[GGA-PBEsol] MgCuW2O8 (P2): volume = 10.8 Å³/atom
[GGA-PBEsol] SiO2 (P6422): volume = 13.8 Å³/atom [experiment: volume = 13.23 Å³/atom (diffraction)]
[PET-MAD-S 1.6 (machine-learned potential)] C, isolated sheet, uniaxial strain ε_xx = +3%, x ∥ shortest lattice vector: E_strained − E_unstrained = 20.38 meV per atom, σ_2D (uniaxial, tensile positive) = 8.126 N/m
[HSE06@PBE] Ni2In-type Rb2S: calculated electronic band gap = 3.17 eV
[PBE+D3] InGa5SbAs5 (P3m1) (remark: doubtful: it includes the strain energy of another functional's geometry): formation energy from the elements = -0.28 eV/atom
[MACE-MPA-0+D3(BJ) (machine-learned potential)] LiBiI4 (C2/m) (remark: without LO-TO splitting): highest-frequency Γ mode without LO–TO splitting = 221 cm^-1
[LAK] AlGaNSb (Pc), [001] axis strained uniaxially by +0.5%: electronic DOS in a window of about ±0.4 eV centered on the Fermi energy = 0.070 states/eV per atom
[Stillinger-Weber (force field)] ordered CdS0.5Se0.25Te0.25 (P3m1) (remark: without LO-TO splitting): highest-frequency Γ mode without LO–TO splitting = 356 cm^-1